{"compound": "β-HgS", "space_group": "No. 216", "method": "SevenNet-0 (machine-learned potential)", "mean atomic volume [Å³/atom]": 27, "experiment": "volume = 25.05 Å³/atom (diffraction)"}
{"compound": "Au₆AsPS₆", "space_group": "No. 146", "method": "DFT (PBEsol)", "mean atomic volume [Å³/atom]": 21}